With hybrid DFT (HSE06), we obtain for Sr2PdIn3 (Cm) an E_f of -0.63 eV/atom.

Calculations on tetragonal Ag₄NaBr₅ (No. 139) (-1.6% biaxial strain in the (001) plane) with GFN1-xTB (tight binding) yield an atomic volume of 24.4 Å3/atom.

Calculations on tetragonal PbCuNi₂ (No. 139) with hybrid DFT (HSE06) (remark: without LO-TO splitting) yield a maximum zone-center phonon frequency (no LO-TO splitting) of 209 cm^-1.

With hybrid DFT (HSE06), we obtain for rhombohedral Zn₄MgS₃Se₂ (No. 160) (+2.4% uniaxial strain along [1-100]) a computed lowest direct bandgap of 2.516 eV, a total energy per atom referenced to zero strain of 3.090 meV atom⁻¹ and an applied uniaxial stress (σ > 0 for tension) of 1.913 GPa.

With r²SCAN+D3(BJ), we obtain for trigonal Mo₃WSe₄Te₄ (No. 156) (+2.25% shear strain between [1-100] and [11-20]) a min. optical phonon freq. at Γ (imag. as negative) of 15.98 cm^-1.

With DFT (r2SCAN), we obtain for orthorhombic AlB₂P₂As (No. 44) (-0.5% biaxial strain in the (100) plane) (remark: without LO-TO splitting) a maximum zone-center phonon frequency (no LO-TO splitting) of 718 cm^-1.

Calculations on tetragonal scandium monotelluride (No. 129) with DFT-PBEsol yield a resistivity ρ at 300 K of 37.3 μΩ·cm.

With rSCAN, we obtain for NaBeAs (P-6m2) a computed lowest direct bandgap of 1.650 eV.

With DFT (LDA), we obtain for ZrFe5 (F-43m) a magnetization M of 1.88 μB per atom.

With HSE06+D3(BJ), we obtain for ReSeTe (Pm) (remark: without LO-TO splitting) a maximum zone-center phonon frequency (no LO-TO splitting) of 276 cm^-1.

Calculations on cubic InNi₄Nd (No. 216) with SevenNet-0 (machine-learned potential) yield an atomic volume of 15.2 Å3/atom.

With OFR2, we obtain for YNbSn (P4/nmm) (remark: doubtful: it includes the strain energy of another functional's geometry) an E_f of -0.51 eV/atom.

Calculations on monoclinic CaAs₂ (No. 12) with DFT (r2SCAN) yield a d_min(Ca–any atom) of 3.027 angstrom.

With OFR2, we obtain for orthorhombic Mg₂SO (No. 65) (+5.4% shear strain between [010] and [100]) a total energy per atom referenced to zero strain of 2.023 meV atom⁻¹ and a shear stress component of 0.734 GPa.

Calculations on orthorhombic SnCdPAs (No. 24) (+1% biaxial strain in the (100) plane) with hybrid DFT (HSE06) yield a computed lowest direct bandgap of 0.674 eV, a total energy per atom referenced to zero strain of 1.257 meV atom⁻¹ and an average in-plane normal stress (+ tensile, − compressive) of 0.805 GPa.

Calculations on tetragonal ZrAsP (No. 129) with PET-OMat-S (machine-learned potential) yield an elastic tensor component C44 of 35.96 GPa, a Poisson's ratio (Voigt–Reuss–Hill average) of 0.291, a polycrystalline longitudinal sound velocity of 5.467 km/s, a polycrystalline shear wave velocity of 2.967 km/s and a Debye temperature derived from elastic moduli of 376.6 K.

Calculations on MoN (P63/mmc) (-1.2% biaxial strain in the (11-20) plane) with MS-PBEl yield an atomic volume of 9.9 Å3/atom. Experimentally, unstrained MoN (P63mc) has a volume of 10.01 Å³/atom (diffraction).

With DFT-PBEsol, we obtain for rhombohedral Al₃ZnSc₂ (No. 166) an electronic density of states near the Fermi level (within about 0.2 eV) of 0.719 states/eV per atom, a Hill shear modulus of 70.22 GPa, a Young's modulus (Voigt–Reuss–Hill average) of 168.1 GPa, an elastic tensor component C11 of 188.9 GPa, an elastic tensor component C12 of 45.86 GPa and an elastic tensor component C13 of 42.89 GPa.

Calculations on orthorhombic Al₃PtTi₂ (No. 65) with DFT (r2SCAN) yield a cell length a of 3.806 angstrom, a lattice constant b of 12.05 angstrom, a unit-cell edge length c of 4.014 angstrom, a mass per unit volume of 6.705 g cm⁻³ and a nearest-neighbor distance averaged over all atoms of 2.742 angstrom.

Calculations on Zr3HfCN3 (Amm2) (on the lattice of Zr3NbCN3) with HSE12s+SOC yield a computed electronic band gap of 0.00 eV.

With hybrid DFT (HSE06), we obtain for tetragonal Ti₂VHfN₄ (No. 139) (remark: not the ground state; doubtful) a computed electronic band gap of 0.00 eV.

Calculations on monoclinic RaN₂ (No. 15) with PET-MAD-S 1.6 (machine-learned potential) yield a min. optical phonon freq. at Γ (imag. as negative) of 25.77 cm^-1.

Calculations on K2NiF4-type barium orthostannate (+0.8% biaxial strain in the (001) plane) with optB88-vdW yield an atomic volume of 17.4 Å3/atom. In the lab, unstrained Ba2SnO4 (I4/mmm) shows a volume of 16.17 Å³/atom (diffraction).

With DFT (r2SCAN), we obtain for monoclinic molybdenum diphosphide (No. 12) (at 12 GPa) (remark: without LO-TO splitting) a maximum zone-center phonon frequency (no LO-TO splitting) of 520 cm^-1.

With DFT (r2SCAN), we obtain for tetragonal CuRh₂Hf (No. 123) a mass per unit volume of 12.75 g cm⁻³, a nearest-neighbor distance averaged over all atoms of 2.704 angstrom, a cell length a of 4.006 angstrom, a unit-cell edge length c of 3.633 angstrom and a mean distance between the hafnium site and the 12 closest atoms of 2.747 angstrom.

Calculations on KPS3 (Immm) with DFT-PBEsol yield a maximum zone-centre vibrational frequency of the computational cell of 652.4 cm^-1.

Calculations on monoclinic PtPd₃Ge₄ (No. 6) with DFT (r2SCAN) yield an electronic density of states near the Fermi level (within about 0.2 eV) of 0.250 states/eV per atom.

Calculations on monoclinic SnMgP₂O₈ (No. 12) (-1.5% biaxial strain in the (100) plane) with r²SCAN+D3(BJ) yield a computed electronic band gap of 3.83 eV.

With BEEF-vdW, we obtain for rhombohedral H₃SBr (No. 160) (-1.5% uniaxial strain along [1-100]) (remark: doubtful: it relaxed to a cell whose proportions differ from the given one's by over 8%) a min. optical phonon freq. at Γ (imag. as negative) of 96.24 cm^-1.

Calculations on monoclinic YLuO₃ (No. 11) (on the lattice of LaYO3) with DFT (r2SCAN) yield a min. optical phonon freq. at Γ (imag. as negative) of -55.32 cm^-1, a mean high-frequency relative permittivity of 3.285 and a mean long-wavelength refractive index of 1.812.

Calculations on rhombohedral magnesium cyanamide (No. 166) (+1% uniaxial strain along [0001]) with DFT (r2SCAN) yield an atomic volume of 10.9 Å3/atom.

With DFT (r2SCAN), we obtain for Cd2Ta2O7 (Fd-3m) a cell length a of 10.39 angstrom, a mass per unit volume of 8.273 g cm⁻³ and a nearest-neighbor distance averaged over all atoms of 2.045 angstrom. Measurements on Cd2Ta2O7 (Fd-3m) find a = 10.376 Å (cubic, romeite type).